Benchmark for SrPb (Cmcm)

Volume
- calculated, PET-OMat-S (machine-learned potential): 37.55 Å³/atom
- calculated, PET-MAD-S 1.6 (machine-learned potential): 36.77 Å³/atom
- calculated, r2SCAN: 36.53 Å³/atom
- calculated, LDA: 33.88 Å³/atom
- calculated, LAK: 38.76 Å³/atom
- calculated, PBE: 37.42 Å³/atom
- calculated, WC: 35.49 Å³/atom
- calculated, PET-OMAD-S (machine-learned potential): 35.4 Å³/atom
- calculated, MACE-MPA-0 (machine-learned potential): 37.2 Å³/atom
- calculated, PBE+D3: 36.8 Å³/atom
- calculated, r²SCAN+rVV10: 35.81 Å³/atom
- calculated, PBEsol: 35.41 Å³/atom
- measured: 35.66 Å³/atom (diffraction)